Calculated properties

According to r2SCAN, SrCa4O5 (R-3m) has a volume of 14.4 Å³ per atom.
At the r2SCAN level, Rh3CuSn2 (C2/m) shows a volume of 15.4 Å³ per atom.
At the r2SCAN level, KEuO2 (R-3m, No. 166) shows a volume of 16.9 Å³ per atom.
When EuCuSeF (P4/nmm) is measured, the volume is 18.14 Å³/atom (diffraction). According to r2SCAN, EuCuSeF (P4/nmm, No. 129) has a volume of 17.7 Å³ per atom.
At the PBE level, Ba2CuAu (Amm2, No. 38) shows a volume of 33.8 Å³ per atom.
According to r2SCAN+U, Sr2FeO4 (I4/mmm, No. 139) has a volume of 13.2 Å³ per atom.
According to r2SCAN, Sc2Ni2Cl (P63/mmc) has a volume of 18.3 Å³ per atom.
According to r2SCAN+rVV10, Ra2Ca2Bi2O (Imm2, No. 44) has a volume of 34.2 Å³ per atom.
According to r2SCAN, GaRhCl6 (R-3) (no spin) has a volume of 20.6 Å³ per atom.
According to r2SCAN, Ba2H2Te (I4/mmm, No. 139) has a volume of 27.0 Å³ per atom.
At the r2SCAN+rVV10 level, SrRhGa (P213) shows a volume of 23.9 Å³ per atom.
According to r2SCAN, Co4Zn3Ge3 (P-3m1) has a volume of 13.3 Å³ per atom.
At the r2SCAN+rVV10 level, ZrNbTe4 (C2/m, No. 12) shows a volume of 28.8 Å³ per atom.
According to r2SCAN, barium hydroxybromide (Pnma, No. 62) has a volume of 21.9 Å³ per atom.
At the r2SCAN+rVV10 level, Cu3I2Cl (Pnnm, No. 58) shows a volume of 23.2 Å³ per atom.
At the BEEF-vdW level, TlHf2AsTe2 (P-3m1, No. 164) shows a volume of 28.2 Å³ per atom.
At the r2SCAN level, CsAuH2 (P4/mmm, No. 123) shows a volume of 23.4 Å³ per atom.
At the r2SCAN level, Ba2IrGa (Pmmn, No. 59) shows a volume of 32.1 Å³ per atom.
At the r2SCAN level, Rb3MoHO4 (I4/mcm) shows a volume of 20.6 Å³ per atom.
According to r2SCAN, KLa2H2S2 (R-3m) has a volume of 23.1 Å³ per atom.
At the r2SCAN level, Cd2SCl2 (I-42d, No. 122) shows a volume of 23.5 Å³ per atom.
According to r2SCAN, Hf2Ti5Al13 (Pmm2) has a volume of 16.3 Å³ per atom.
At the r2SCAN level, BaMo4As2 (Cmmm, No. 65) shows a volume of 20.0 Å³ per atom.
According to r2SCAN, sodium bismuth fluoride (P4/mmm, No. 123) has a volume of 14.2 Å³ per atom.